Calculated properties

Task: estimate the r²SCAN result for Sr2ZrRuO6 (space group I4/m) ((001)-plane biaxial strain: -4.5%).
Answer: lattice strain Δd/d_0 of the (001) planes 3.237 %

Q: What does r²SCAN give for Ta2CSi (space group R-3m)?
A: The electronic DOS in a window of about ±0.2 eV centered on the Fermi energy is 0.633 states/eV per atom and the Fermi-surface average of v_F is 5.319 10⁵ m/s.

Q: What does PET-MAD-S 1.6+D3(BJ) (machine-learned potential) give for rutile tin(IV) oxide ((110)-plane biaxial strain: +0.75%)?
A: The total energy per atom referenced to zero strain is 2.129 meV/atom and the mean in-plane normal stress in the tension-positive convention is 3.822 GPa.

Q: What does GGA-PBEsol give for YBiV2O8 (space group I-4m2) ((110)-plane biaxial strain: +1.5%)?
A: The lattice strain Δd/d_0 of the (110) planes is -2.135 %.

Q: What does r2SCAN+rVV10 give for orthorhombic caesium lead bromide (space group Pnma)?
A: The directionally averaged hole effective mass (harmonic mean) is 1.553 m0.
In experiments on it, the hole mass is 0.24 m_e (single crystal, angle-resolved photoelectron spectroscopy).

Task: estimate the r²SCAN result for carbon (C) (space group Fd-3m) (under 4 GPa).
Answer: electron effective mass m* 0.38 m0
Experimentally, C (diamond, Fd-3m) at ambient pressure has an electron mass of 0.386 m_e (single crystal, conductivity, time-resolved cyclotron resonance).

Task: estimate the PBE0@PBE result for SnSiO4 (space group P-3m1).
Answer: calculated minimum direct energy gap 4.270 eV

Task: estimate the PET-OMAD-S (machine-learned potential) result for VWCO (space group R3m) (remark: without LO-TO splitting).
Answer: maximum zone-center phonon frequency (no LO-TO splitting) 768 cm-1

Q: What does GGA-PBE give for ZrNiAl (space group P-62m)?
A: The average volume per atom is 16.1 Å^3/atom.

Q: What does GLLB-SC give for AlGaSbAs (space group Pmm2)?
A: The calculated band gap is 0.48 eV.

Task: estimate the PET-MAD-S 1.6 (machine-learned potential) result for CdZn3Te4 (space group P3m1).
Answer: bulk modulus B 44 GPa

Task: estimate the GGA-PBEsol result for zinc tin trioxide (ZnSnO3) (space group Cm) (remark: doubtful: it includes the strain energy of another functional's geometry).
Answer: enthalpy of formation -1.40 eV/atom